At the DFT (PBEsol) level, GeSi3C3Sn (Cm) shows a ΔHf of 0.3 eV per atom.

According to PET-OMat-S (machine-learned potential), TiVSi4 (F222) has a ΔHf of -0.5 eV per atom.

When AlN (P63mc) is measured, the formation enthalpy is -318 kJ/mol (298 K, Kubaschewski thermochemical tables). At the PBE+D3(BJ) level, AlN (P63/mmc) (initial structure: NiAs type) (remark: doubtful: it includes the strain energy of another functional's geometry) shows a ΔHf of -1.2 eV per atom.

According to PET-OMat-S (machine-learned potential), Ge2SbBiTe5 (P3m1) (remark: doubtful: it includes the strain energy of another functional's geometry) has a ΔHf of -0.1 eV per atom.

Experimentally, TiAs (P63/mmc) has a formation enthalpy of -149.7 kJ/mol. According to PET-MAD-S 1.6 (machine-learned potential), TiAs (Fm-3m) has a ΔHf of -1.0 eV per atom.

According to DFT-LDA, Lu3ZrS4 (Pm-3m) (remark: doubtful: it includes the strain energy of another functional's geometry) has a ΔHf of -2.0 eV per atom.

According to DFT (PBE), cubic pyrochlore Pb2Ta2O7 has a ΔHf of -2.3 eV per atom.

At the LAK level, BiGe2InTe5 (P3m1) (remark: doubtful: it includes the strain energy of another functional's geometry) shows a ΔHf of -0.1 eV per atom.

Experimentally, SrO (Fm-3m) has a formation enthalpy of -590.4 kJ/mol (298 K). At the DFT (PBEsol) level, SrO (P63/mmc) (started as P63/mmc) shows a ΔHf of -2.7 eV per atom.

At the DFT (PBE) level, Pb2MnS3 (C2/m) (remark: doubtful: it includes the strain energy of another functional's geometry) shows a ΔHf of -0.5 eV per atom.

At the DFT (PBEsol) level, LuDyFe4 (F-43m) shows a ΔHf of -0.1 eV per atom.

As measured, RuSi (phase not stated) has a formation enthalpy of -15.9 kcal/mol (298 K). At the DFT (PBE) level, B20 RuSi shows a ΔHf of -0.6 eV per atom.